Simulation summary

1. PtNiGeSi (#31), -1.6% uniaxial strain along [001]: DFT (PBEsol) longest Ge–neighbour distance in the first coordination sphere 2.834 Å, average transverse strain 0.547 %
2. α-Si₃N₄, +2.4% biaxial strain in the (0001) plane, other dimensions held: DFT-LDA calculated smallest valence-to-conduction band gap at the same k-point 4.270 eV; vs measured: unstrained Si3N4 (P31c): optical gap 5.6 eV (powder, diffuse reflectance edge)
3. In₄AlP₅ (#160): DFT (PBE) density 4.218 g/cm³, mean nearest-neighbor separation 2.513 Å, unit-cell parameter a 4.148 Å, cell length c 50.83 Å, mean distance between the phosphorus site and the 4 closest atoms 2.541 Å
4. W₂V₂Ge₃Si₅ (#6): PET-MAD-S 1.6 (machine-learned potential) (remark: without LO-TO splitting) highest optical phonon frequency at Γ 405 1/cm
5. hcp Li (#194): r2SCAN meta-GGA density of states within about 0.2 eV of the Fermi energy 0.456 states/eV per atom, ⟨vF⟩ 8.413 10⁵ m/s
6. HgNI (#14), at 4 GPa: GLLB-SC calculated band gap 0.6 eV
7. CuAu-ordered GaAlN₂: DFT (PBE) lowest zone-centre optic mode frequency (negative when imaginary) 249.9 1/cm, mean high-frequency relative permittivity 5.227; vs measured: Al0.5Ga0.5N (alloy, P63mc): electronic permittivity 4.4 (film, in the basal plane, infrared ellipsometry)
8. SrCeO₃ (#156), +2.4% biaxial strain in the (0001) plane, other dimensions held: DFT (PBEsol) calculated smallest valence-to-conduction band gap at the same k-point 1.801 eV
9. 4H-Ge, -4.5% biaxial strain in the (0001) plane: GFN1-xTB (tight binding) volume 23 Å3/atom; vs measured: unstrained Ge (Fd-3m): volume 22.63 Å³/atom (298 K, diffraction)
10. Mg₂SSe (#156): DFT-LDA bulk modulus K 54 GPa
11. rutile (TiO₂), +1.5% shear strain between [001] and [100]: DFT (PBEsol) mean nearest-neighbor separation 1.940 Å, minimum distance from Ti to its nearest neighbors 1.940 Å, longest Ti–neighbour distance in the first coordination sphere 1.978 Å
12. MgSn5O6 (Cm): PBE+D3(BJ) lowest zone-centre optic mode frequency (negative when imaginary) 41.23 1/cm
13. Pt₂Pd₂GeSn (#47): SevenNet-l3i5 (machine-learned potential) volume 18 Å3/atom
14. Hf₂IrAgSn₂ (#160), -0.8% uniaxial strain along [1-100]: DFT-LDA average transverse strain 0.247 %
15. NaLiZrMoO₆ (#146): DFT (PBEsol) (remark: doubtful) electron effective mass 1.19 m0
16. Ca₂NH (#164), on the lattice of Ca2NF: DFT (PBE) bulk modulus K 51 GPa
17. Ta5W2C7 (R-3m), +0.75% biaxial strain in the (0001) plane: r2SCAN meta-GGA volume 11 Å3/atom
18. K₃InF₆ (#225): HSE06@PBE calculated smallest valence-to-conduction band gap at the same k-point 7.644 eV
19. Au₃Ag₂Cu₂Sn₂ (#156): MS2 density of states within about 0.2 eV of the Fermi energy 0.254 states/eV per atom
20. hexagonal close-packed Rh: DFT (PBE) lowest zone-centre optic mode frequency (negative when imaginary) 145.9 1/cm
21. BiPd (Cmc21), +1.5% uniaxial strain along [100], other dimensions held: DFT (PBE) mean nearest-neighbor separation 2.912 Å, minimum distance from Bi to its nearest neighbors 2.889 Å, longest Bi–neighbour distance in the first coordination sphere 3.293 Å
22. wurtzite AlP, on the lattice of GaP: DFT (PBEsol) hole conductivity effective mass (directional harmonic mean) 0.439 m0
23. RbFeTlF₆ (#74): PBE+U largest on-site spin moment 4.400 Bohr magnetons
24. ZnSn₃O₄, freestanding sheet: DFT (PBEsol) (remark: doubtful) ionisation energy 5.4 eV